Formula, Symmetry, System, Method, Remark, Result, experiment
MgHfPtZn, "P4_2/mmc, tetragonal", -, mBEEF, -, DOS near E_F (about ±0.2 eV) 0.433 states/eV per atom, -
cubic strontium titanate, "Pm-3m, cubic", "biaxial ε_∥ = -1.2%, (111) plane", DFT-PBEsol, -, E(ε) − E(0) 4.096 meV/atom; average in-plane stress (tensile positive) -4.687 GPa, -
Y4LuSb5, "I4/m, tetragonal", -, DFT-PBEsol, -, DOS near E_F (about ±0.2 eV) 0.155 states/eV per atom, -
ScTe4, P4/mcc, -, OFR2, -, E_f -0.62 eV atom⁻¹, -
Sn2BiSbS5, "Cmc2_1, orthorhombic", -, DFT (r2SCAN), -, density 5.005 g/cm³; mean nearest-neighbour distance 2.639 Å; length of lattice vector a 3.949 Å; lattice parameter b 18.13 Å; lattice constant c 13.50 Å; average S-site bond length (first coordination sphere) 2.983 Å, -
PbCuAsS4, "C2, monoclinic", -, BEEF-vdW, -, DOS near E_F (about ±0.4 eV) 0.399 states/eV per atom, -
C26H10N4, "P-1, triclinic", pressure: 6 GPa, r2SCAN50, "doubtful: the k-mesh, or the interpolation on it, may be too coarse", calculated lowest direct bandgap 2.332 eV, -
IrCo2Ni, "I4/mmm, tetragonal", -, DFT (r2SCAN), "doubtful: a missing or small moment may come from starting with too little spin, or none", volume per atom 11.2 Å3/atom, -
Ca4PbSeI2, "P2/m, monoclinic", -, SevenNet-0 (machine-learned potential), doubtful: it relaxed to a cell whose proportions differ from the given one's by over 8%, volume per atom 33.0 Å3/atom, -
HfCr4Al3, P4/mmm, -, AM05, -, total magnetic moment per atom 1.23 Bohr magnetons per atom, -
Ag2BiPO6, "C2/m, monoclinic", -, DFT-PBEsol, -, calculated E_gap 0.00 eV, -
MgY, "Pm-3m, cubic", lattice fixed to that of MgLa, DFT (LDA), -, single-crystal elastic constant C44 32.24 GPa; polycrystalline longitudinal elastic wave velocity v_l 4.011 km s⁻¹; isotropic aggregate V_S 2.285 km s⁻¹; θ_D from the mean sound velocity 246.8 K, unstrained MgY (Pm-3m): C44 39 GPa
MnFe3, "P6_3/mmc, hexagonal", -, PET-OMat-S (machine-learned potential), -, single-crystal elastic constant C44 125.1 GPa; Voigt-Reuss-Hill Poisson ratio ν_VRH 0.182; polycrystalline longitudinal elastic wave velocity v_l 6.348 km s⁻¹; isotropic aggregate V_S 3.956 km s⁻¹; θ_D from the mean sound velocity 598.3 K, -
UNi4Zn, F-43m, +0.8% biaxial strain in the (001) plane, SevenNet-l3i5 (machine-learned potential), -, volume per atom 13.5 Å3/atom, -
Co4Si, "I4/m, tetragonal", collinear up-up-down state, DFT-PBEsol, doubtful, total magnetic moment per atom 0.12 Bohr magnetons per atom, -
CuAl3, "P6_3/mmc, hexagonal", -, PET-MAD-S 1.6 (machine-learned potential), -, E_f 0.04 eV atom⁻¹, -
sulfur trioxide (SO3), "R-3c, rhombohedral", -, DFT-PBEsol, -, bulk modulus K 184 GPa, -
Mg5Cd, Amm2, on the lattice of Mg5In, hybrid DFT (HSE06), -, DOS near E_F (about ±0.2 eV) 0.307 states/eV per atom, -
CuAl2Se4, "R-3m, rhombohedral", -, MS1, doubtful: it includes the strain energy of another functional's geometry, E_f -0.62 eV atom⁻¹, -
AgRh2CoAl4, "R-3m, rhombohedral", -, DFT-PBEsol, -, volume per atom 13.4 Å3/atom, -
Cd2In2O5, "R3m, rhombohedral", -, DFT (r2SCAN), -, m_e* 0.14 m₀, -
WMoAs2Br2, P3m1, "+2% biaxial strain in the (0001) plane, other dimensions held", r2SCAN+D3(BJ), -, m_e* 0.60 m₀, -
IrCo3, "Imm2, orthorhombic", "+1.6% equibiaxial strain in (001), other strain components zero", hybrid DFT (HSE06), -, total magnetic moment per atom 1.74 Bohr magnetons per atom, -
L12 Mn3Ge, Pm-3m, -0.8% biaxial strain in the (111) plane, DFT (r2SCAN), -, DOS near E_F (about ±0.2 eV) 0.599 states/eV per atom; Fermi velocity averaged over the Fermi surface 2.820 10⁵ m/s; largest local spin magnetic moment μ_spin 3.171 μ_B; E(ε) − E(0) 1.863 meV/atom; average in-plane stress (tensile positive) -2.464 GPa, "unstrained Mn3Ge (Pm-3m): ordered moment 0.87 μB (powder, for Mn, saturation magnetisation per Mn)"